DFT results

Cd2UOsO8 in Cmmm was studied in r2SCAN + SOC, where its valence-band spin-splitting energy equals 0.00 meV, its valence-band spin-splitting constant equals 0.00 eV Å, its CB spin splitting equals 0.00 meV and its spin-splitting parameter α of the conduction band equals 0.00 eV Å.
K2NiSb2 in Cmcm was studied in r2SCAN+rVV10 shifted to the HSE06 gap, where its static index of refraction (electronic only) equals 3.08, its ε_inf equals 9.51, its index of refraction n for 589 nm light equals 3.31, its zero-frequency electronic birefringence Δn(0) equals 0.678, its optical birefringence at 589 nm equals 2.050 and its lowest photon energy with direct absorption coefficient α_dir ≥ 1 μm⁻¹ equals 1.58 eV.
Mg2FeO3 in P-1 was studied in r2SCAN+U, where its density of states effective mass for electrons equals 1.3 m0, its effective conduction band density of states (300 K) equals 3.6e+19 per cm³, its E(next same-spin CB) − E(lowest CB) equals 0.16 eV, its hole effective mass mp* equals 9.0 m0, its hole density-of-states effective mass equals 10 m0 and its hole effective density of states (Nv) at 300 K equals 8.1e+20 per cm³.
Within r2SCAN+U+rVV10, TiCl3 in C2/c is found to have a number of 3d electrons per titanium atom in filled states of 2.4, a titanium 3d band centre (filled states only, valence band top at zero) of -2.57 eV, a number of 3p electrons per chlorine atom in filled states of 5.4 and a chlorine 3p band centre (filled states only, valence band top at zero) of -3.26 eV.
Mg4CoIn in Immm was studied in r²SCAN, where its stiffness matrix element C44 equals 33.2 GPa, its stiffness matrix element C55 equals 23.9 GPa and its stiffness matrix element C66 equals 10.5 GPa.
Sc3GaTe2 in C2/m was studied in r²SCAN, where its optical absorption per unit volume of a small spherical particle in water between 400 and 700 nm equals 16 μm²/μm³ and its optical absorption per unit volume of a small spherical particle in water between 700 and 1350 nm equals 7.3 μm²/μm³.
CdWSbO6 in P4_2nm was studied in r2SCAN+U, where its absolute local spin moment on W including SOC equals 0.42 μB.
Within r²SCAN, ScNiIn2 in Cmcm is found to have a density of states at the Fermi energy of 0.41 per eV per atom.
Within r²SCAN, La3AgAu2 in P4/mmm is found to have a ρλ along the worst axis of 14.2 ×10⁻¹⁶ Ω m².
Experiment gives NpCl4 (I41/amd) a density of 4.92 g/cm³ (given as specific gravity). Within r2SCAN+U, NpCl4 in I4_1/amd is found to have an E_hull of 7 meV/atom and a crystal density of 4.77 g/cm3.
Within HSE06, Tl3Mn2VF9 in P-3m1 is found to have a calculated bandgap of 2.22 eV.
HfTi3Zn2 in P4mm was studied in r²SCAN, where its interband contribution to ε2 at 3 eV equals 14 and its interband contribution to ε2 at 5 eV equals 5.6.
Ta3Si in I-4 was studied in r²SCAN, where its interband contribution to ε2 at 3 eV equals 17 and its interband contribution to ε2 at 5 eV equals 11.
Experiment gives Mn4Ta2O9 (P-3c1) an ordered moment of 4.8 μB (trigonal corundum-derived, for Mn, 1 K, powder neutron diffraction). Within r2SCAN+U, Mn4Ta2O9 in P-3c1 is found to have a highest spin moment in any atom-centred sphere of 4.22 μB and an energy of the lowest competing magnetic order relative to the lowest altermagnetic order of -3.6 meV per magnetic atom.
Within HSE06, PaOAt2 in R3m is found to have a calculated bandgap of 1.34 eV.
Within r2SCAN+rVV10, C8H4K2O4 in P21/c is found to have a bulk/shear modulus ratio of 2.69, a longitudinal sound velocity vL of 4.51 km s⁻¹, a transverse sound velocity of 2.25 km s⁻¹, a mean sound velocity vm of 2.52 km s⁻¹, a characteristic Debye temperature Θ of 331 K and a theoretical minimum κL of 0.97 W/(m K).
Mg2CoIn in Cmcm was studied in r²SCAN, where its average Bader charge of Mg equals 1.44 e, its average Bader charge of Co equals -1.97 e and its average Bader charge of In equals -0.90 e.
Within r²SCAN, ZnZrO3 in R-3c is found to have an E(VB) − E(VB−1) of 0.00 eV.
BaNiAu11 in C2/m was studied in r²SCAN, where its average Bader charge of Ba equals 1.40 e, its average Bader charge of Ni equals 0.35 e and its average Bader charge of Au equals -0.16 e.
Sr2NiIr3Sb4 in P-4m2 was studied in r²SCAN, where its number of 3d electrons per nickel atom in filled states equals 9.0, its Ni 3d-band center vs. EF (occupied states) equals -1.61 eV, its number of 5d electrons per iridium atom in filled states equals 8.4, its Ir 5d-band center vs. EF (occupied states) equals -2.77 eV, its number of 5s electrons per antimony atom in filled states equals 1.6 and its Sb 5s-band center vs. EF (occupied states) equals -10.23 eV.
Pa3Pu2O9 in I-4m2 was studied in r2SCAN+U, where its E_f equals -3.79 eV per atom.
BaAgB9O15 in R3c was studied in r²SCAN, where its shear modulus equals 18.7 GPa, its Young's modulus of elasticity equals 50.8 GPa, its negative ratio of transverse to axial strain equals 0.36, its crystal density equals 3.04 g/cm3, its bulk modulus B equals 58.4 GPa and its universal elastic anisotropy index equals 3.4.
Within r²SCAN, Tl2RuCl2F4 in P-1 is found to have an absolute local spin moment on Ru including SOC of 1.12 μB.
The 193Ir Mössbauer spectrum of Mg3ZrIr4 in Im-3m was studied in r²SCAN, where its Ir Mössbauer isomer shift with respect to iridium metal equals 0.16 mm/s.